Calculated properties

At the r²SCAN+rVV10 level, CFNSSn (Pnma) shows a N 2p orbital occupancy per atom of 3.7, a mean energy of the filled nitrogen 2p states measured from the valence band edge of -4.29 eV, a S 3p orbital occupancy per atom of 4.2, a mean energy of the filled sulfur 3p states measured from the valence band edge of -2.72 eV, a F 2p orbital occupancy per atom of 5.6 and a mean energy of the filled fluorine 2p states measured from the valence band edge of -5.06 eV.

At the r2SCAN meta-GGA level, Ca$_2$O$_6$RuSb (P2$_1$/c) shows a K$_0$ of 173 GPa.

According to r2SCAN meta-GGA, BaMg2GaSi (I4mm) has a shear modulus of 38.4 GPa, a modulus of elasticity of 90.6 GPa, a Poisson's ratio ν of 0.18, a crystal density of 3.80 g/cc, a hydrostatic bulk modulus of 47.3 GPa and a universal elastic anisotropy index of 0.27.

According to HSE06 hybrid DFT, Ac$_2$N$_6$Sr$_3$U (C2/m) has a computed band gap of 1.91 eV.

According to r2SCAN meta-GGA, CuLi$_2$Mg$_2$PdSn$_2$ (P$\bar{4}$m2) has a ΔE$_f$ of -0.43 eV atom⁻¹.

According to HSE06 hybrid DFT, TiGe2F8 (C2/m) has a computed band gap of 3.82 eV.

According to HSE06 hybrid DFT, I$_6$Tl$_3$Y (C2) has a computed band gap of 3.27 eV.

According to r²SCAN+rVV10, Sr6RhPd (Amm2) has a R(450 nm) of 49 %, a R(550 nm) of 53 %, a R(633 nm) of 54 % and a R(650 nm) of 55 %.

At the r2SCAN meta-GGA level, CrS$_6$Sc$_2$Zr (R3) shows a magnetization M of 0.40 μB/atom.

According to r2SCAN meta-GGA, CaAgIn6 (P4/mmm) has a ΔE$_f$ of -0.20 eV atom⁻¹.

According to r2SCAN meta-GGA, GaNi$_5$P (P4/mmm) has a density of states at the Fermi level of 0.14 per eV per atom.

At the r2SCAN meta-GGA level, Co$_5$Pt$_2$ (C2/m) shows a shear modulus of 82.6 GPa, a modulus of elasticity of 220 GPa, a Poisson's ratio ν of 0.33, a crystal density of 13.2 g/cc, a hydrostatic bulk modulus of 218 GPa and a universal elastic anisotropy index of 1.7.

According to r2SCAN meta-GGA, In$_{10}$Pb$_6$S$_{21}$ (C2/m) has an electron effective mass along b of 0.42 m0, an effective mass of electrons in the [101] direction of 0.71 m0 and an electron effective mass at 26° from the c axis of 1.1 m0.

According to r2SCAN meta-GGA, HfNb$_2$Zn (P4/mmm) has an ε′(633 nm) of -3.0 and a dielectric loss factor ε″ at 633 nm wavelength of 26.

At the r2SCAN meta-GGA level, AlRu$_5$Si$_4$ (P4/mmm) shows an ε′(633 nm) of 7.1 and a dielectric loss factor ε″ at 633 nm wavelength of 8.6.

At the r²SCAN+rVV10 level, C8H14Cl2Cu2N4S2 (P21/c) shows a nearest-neighbour N–H distance of 1.02 Å, a nearest-neighbour C–H distance of 1.08 Å, a nearest-neighbour C–N distance of 1.31 Å, a nearest-neighbour C–S distance of 1.71 Å, a nearest-neighbour Cu–N distance of 1.98 Å and a nearest-neighbour H–Cl distance of 2.14 Å.

According to r2SCAN meta-GGA, Cu$_2$La$_8$Pd (C2/m) has a plasma frequency of 2.44 eV, an RMS Fermi velocity of 2.83 ×10⁵ m/s, a ρ$_{0λ}$ product of 24.8 ×10⁻¹⁶ Ω m², an ω$_p$,min of 1.86 eV, a maximum Drude plasma frequency of 2.86 eV and a ρλ along the most favorable axis of 18.4 ×10⁻¹⁶ Ω m².

According to r2SCAN meta-GGA, B$_2$Co$_2$La (I4/mmm) has an interband contribution to ε$_2$ at 0.5 eV of 19, an interband contribution to ε$_2$ at 0.75 eV of 21, an interband contribution to ε$_2$ at 1 eV of 26, an interband contribution to ε$_2$ at 1.25 eV of 23, an interband contribution to ε$_2$ at 1.5 eV of 19 and an interband contribution to ε$_2$ at 2 eV of 18.

According to r2SCAN meta-GGA, InMg$_6$Rh$_5$ (Immm) has an interband contribution to ε$_2$ at 0.5 eV of 66, an interband contribution to ε$_2$ at 0.75 eV of 39, an interband contribution to ε$_2$ at 1 eV of 36, an interband contribution to ε$_2$ at 1.25 eV of 37, an interband contribution to ε$_2$ at 1.5 eV of 28 and an interband contribution to ε$_2$ at 2 eV of 18.

According to r²SCAN shifted to the HSE06 gap + spin-orbit coupling, BaPbAl4O8 (Imm2) has a n(0) of 1.81, an ε$_∞$ of 3.27, a n(589 nm) of 1.84, a zero-frequency electronic birefringence Δn(0) of 0.012, a birefringence at 589 nm of 0.014 and an Abbe number V$_d$ of 33.

According to r2SCAN meta-GGA, In$_3$Mg$_4$Pd$_2$ (C2/m) has a volume per atom of 20.1 Å^3/atom.

At the r²SCAN+rVV10 level, C$_4$H$_6$ClN$_3$O$_4$ (P2$_1$/c) shows a volume per atom of 9.6 Å^3/atom. In experiments on C4H6ClN3O4 (P21/c), the volume is 10.40 Å³/atom (298 K, diffraction).

According to r²SCAN+rVV10 shifted to the HSE06 gap, MgGeSe3 (P21/m) has a n(0) of 2.58, an ε$_∞$ of 6.63, a n(589 nm) of 2.86, a zero-frequency electronic birefringence Δn(0) of 0.251, a birefringence at 589 nm of 0.536 and a direct absorption onset at α = 1 μm⁻¹ of 1.51 eV.

At the r²SCAN+rVV10 level, Rb4IrSbCl12 (P4/mmm) shows a mean Bader basin volume V$_{Bader}$ of Rb of 26.6 Å^3, a mean Bader basin volume V$_{Bader}$ of Ir of 14.5 Å^3, a mean Bader basin volume V$_{Bader}$ of Sb of 12.9 Å^3 and a mean Bader basin volume V$_{Bader}$ of Cl of 29.2 Å^3.

At the r²SCAN+rVV10 level, Sb3AsS6 (Cmc21) shows a crystal density of 3.89 g/cc.

According to r²SCAN+rVV10 shifted to the HSE06 gap, Ba$_2$PtSe (R$\bar{3}$m) has a computed energy difference ΔE (absorption onset minus band gap) of 0.10 eV, a direct absorption onset at α = 10 μm⁻¹ of 2.44 eV, an absorption coefficient at 589 nm from direct transitions of 0.00 per μm and a maximum theoretical PV efficiency for a 0.5-micrometer-thick absorber (direct absorption only) of 18.7 %.

According to r2SCAN meta-GGA, La$_2$O$_2$Po (I4/mmm) has a volume per atom of 23.2 Å^3/atom.

According to r2SCAN meta-GGA, FeNbRh$_2$ (P4/mmm) has an electric field gradient V$_{zz}$ at Rh of -4.87 ×10²¹ V/m² and an electric field gradient asymmetry η at the rhodium nucleus of 0.96.

According to r2SCAN meta-GGA, Pd2AgAu5 (Pbam) has a plasma frequency of 6.29 eV, an RMS Fermi velocity of 9.21 ×10⁵ m/s, a ρ$_{0λ}$ product of 12.1 ×10⁻¹⁶ Ω m², an ω$_p$,min of 6.23 eV, a maximum Drude plasma frequency of 6.31 eV and a ρλ along the most favorable axis of 11.8 ×10⁻¹⁶ Ω m².

At the r2SCAN meta-GGA level, Cu$_2$Pt$_3$Ti$_2$ (C2/m) shows a bare conduction-electron plasma energy E$_p$ of 3.78 eV, an unscreened plasma energy (minimum over polarisation directions) of 3.37 eV, a lowest bulk plasmon energy of 12.30 eV, a fraction of incident sunlight absorbed by an opaque specimen of 44 %, a T$_{vis}$ of a 10 nm film of 19 % and a spectral width of the indefinite-permittivity range of 0.00 eV.

At the r2SCAN meta-GGA level, AuBaIn$_2$Si (I4mm) shows a CIE 1976 lightness of 80, a redness (a*) of 0.00, a CIELAB b* (+ yellow, − blue) of 1 and a colour coordinate C* (CIELAB) of 1.

According to r²SCAN shifted to the HSE06 gap + spin-orbit coupling, ZnIn2Te4 (P-42m) has a n(0) of 2.95, an ε$_∞$ of 8.72, a n(589 nm) of 3.44, a zero-frequency electronic birefringence Δn(0) of 0.061, a birefringence at 589 nm of 0.172 and a direct absorption onset at α = 1 μm⁻¹ of 1.41 eV.